Simulation summary

| Crystal | Space group | Method | Result | experiment |
|---|---|---|---|---|
| CaCuP | #194 | a calculation of effective masses (r2SCAN on HSE06's structure, without spin-orbit coupling) | averaged hole mass from the r2SCAN meta-GGA 0.22 m0; electron effective mass for density of states calculations 2.79 m0; electron effective mass in the lightest direction 0.80 m0; m*e along the heaviest axis 0.81 m0; interband spacing to the next-higher band at the electron band edge 0.26 eV; density of states effective mass of holes mdh 0.43 m0 | CaCuP (P63/mmc): hole mass = 0.44 m_e (film) |
| Cs3Cd2I2Br5 | #139 | HSE06, on the structure from r2SCAN+rVV10, of the electrons alone, at long wavelengths | refractive index from the HSE06 hybrid functional 1.866; birefringence at the HSE06 level 0.014 | - |